First-principles data

| Compound | Space group | Case | Functional | Remark | Result | experiment |
|---|---|---|---|---|---|---|
| MnFePtAl | No. 216 | - | DFT (PBEsol) | - | computed bandgap energy 0.00 eV | - |
| FeSbS | No. 14 | - | DFT (r2SCAN) | - | computed bandgap energy 0.84 eV | - |
| TaNiP | No. 194 | - | DFT (PBEsol) | - | incompressibility 243 GPa | - |
| Ti$_{2}$WPd$_{3}$Ge$_{3}$ | No. 38 | - | r²SCAN+SOC | - | enthalpy of formation -0.43 eV per atom | - |
| YAg$_{2}$Zn$_{2}$ | No. 139 | - | WC | - | volume 18.7 Å³ per atom | - |
| SiTeS$_{4}$ | No. 10 | - | rev-vdW-DF2 | - | incompressibility 35 GPa | - |
| ordered Zr$_{0.5}$Ti$_{0.5}$S$_{2}$ | No. 2 | - | B3PW91 | - | computed bandgap energy 1.54 eV | - |
| Zr$_{4}$Pd$_{4}$LiAg$_{3}$ | No. 44 | - | DFT (r2SCAN) | - | enthalpy of formation -0.44 eV per atom | - |
| HfV$_{2}$Rh$_{9}$ | No. 164 | +1.6% (0001) biaxial strain | DFT (r2SCAN) | - | lowest zone-center optical phonon frequency (negative if imaginary) 73.28 cm⁻¹ | - |
| niobium metal (Nb) | No. 70 | +1.5% biaxial (010) strain at constant perpendicular cell length | EAM (force field) | - | E$_{strain}$ 7.522 meV/atom; direction-averaged in-plane stress σ$_{ip}$ (positive for tension) 4.167 GPa | - |
| α-cristobalite SiO2 | P41212 | +1% biaxial strain in the (001) plane | hybrid DFT (HSE06) | - | computed minimum vertical band gap 7.349 eV | unstrained SiO2 (P42/mnm): optical gap = 8.75 eV (single crystal, 290 K, optical absorption threshold) |
| Cd$_{2}$GeSe$_{4}$ | No. 121 | +0.8% (001) biaxial strain | r²SCAN+D3(BJ)-ATM | - | average electronic part of the relative permittivity 6.117; long-wavelength index of refraction (isotropic average) 2.473 | - |
| RuRhAu2 | I-4m2 | - | HSE12s | - | volume 15.2 Å³ per atom | - |
| LaCoIrGe$_{2}$ | No. 119 | - | WC | - | D(E) averaged from about 0.2 eV below to about 0.2 eV above E$_{F}$ 0.571 states/eV per atom | - |
| cobalt disilicide (CoSi$_{2}$) | No. 140 | - | DFT (LDA) | - | computed bandgap energy 0.00 eV | - |
| rutile stannic oxide | - | -3.6% biaxial (100) strain at constant perpendicular cell length | hybrid DFT (HSE06) | - | computed minimum vertical band gap 3.965 eV; E$_{strain}$ 52.46 meV/atom; direction-averaged in-plane stress σ$_{ip}$ (positive for tension) -20.05 GPa | SnO2 (P42/mnm): band gap = 3.6 eV (n-type) |
| ZrTaHf$_{2}$ | No. 225 | - | DFT (r2SCAN) | - | enthalpy of formation 0.20 eV per atom | - |
| LaPdGa | No. 187 | - | BEEF-vdW | - | enthalpy of formation -0.83 eV per atom | - |
| RuCo$_{2}$Ga | No. 225 | - | PET-OMat-S (machine-learned potential) | - | stiffness matrix element C11 184.6 GPa; stiffness matrix element C12 191.5 GPa; stiffness matrix element C44 113.6 GPa | - |
| ZrTi2Se6 | R-3 | - | optB88-vdW | without LO-TO splitting | maximum zone-center phonon frequency (no LO-TO splitting) 267 cm⁻¹ | - |
| Ge4Sn2SeTe5 | P3m1 | - | hybrid DFT (HSE06) | - | computed minimum vertical band gap 0.914 eV | - |
| VIr | No. 141 | same cell size and shape as TaIr | DFT (r2SCAN) | - | D(E) averaged from about 0.2 eV below to about 0.2 eV above E$_{F}$ 0.988 states/eV per atom; average Fermi velocity 2.807 10⁵ m/s; direction-averaged Drude plasma frequency 4.275 eV; intraband plasma frequency ω$_{p}$ (E ∥ ab) 4.385 eV; c-axis unscreened plasma energy 4.047 eV; orientationally averaged ρλ figure of merit 10.67 10⁻¹⁶ Ω m² | - |
| TiNbMoCo | No. 216 | - | DFT (PBEsol) | - | lowest zone-center optical phonon frequency (negative if imaginary) 202.3 cm⁻¹ | - |
| TiSnSe$_{4}$ | No. 12 | - | PBEsol+DMFT | - | largest paramagnetic-state d-shell local moment at long times 0.048 Bohr magnetons; maximum equal-time d-shell moment 1.453 Bohr magnetons; ratio of the quasiparticle effective mass to the band mass 1.021 | - |
| KHI2 | P63/mmc | - | DFT (PBEsol) | - | static ε$_{r}$ 7.7 | - |
| 2H-ScCuO2 | P63/mmc | at 2.5 GPa | HSEsol | - | computed minimum vertical band gap 3.702 eV | ScCuO2 (3-layer polytype, R-3m) at ambient pressure: optical gap = 3.88 eV (powder, UV-vis absorption spectra) |
| Y$_{2}$CN$_{2}$O$_{2}$ | No. 164 | +3% (0001) biaxial strain | GLLB-SC | - | computed bandgap energy 6.98 eV | - |
| CrFeCoGe | No. 216 | - | DFT (r2SCAN) | doubtful: the cells may be in different spin or electronic states, so their differences needn't come from the stated change; without LO-TO splitting | maximum zone-center phonon frequency (no LO-TO splitting) 292 cm⁻¹ | - |
| AgCuCo2O4 | P-6m2 | - | HSE03 | doubtful | reciprocal of the direction-averaged inverse hole effective mass 7.122 m_e | - |
| TaTiCo$_{4}$Al$_{4}$ | No. 65 | - | DFT (r2SCAN) | - | magnetic moment 0.64 Bohr magnetons per atom | - |
| Tl$_{2}$SnPbSe$_{3}$ | No. 8 | - | PET-MAD-S 1.6 (machine-learned potential) | - | enthalpy of formation -0.52 eV per atom | - |
| ZrNbRe2 | P4/mmm, tetragonal | shear strain of +3.38% between the [100] and [001] directions | DFT (PBEsol) | without LO-TO splitting | maximum zone-center phonon frequency (no LO-TO splitting) 282 cm⁻¹ | - |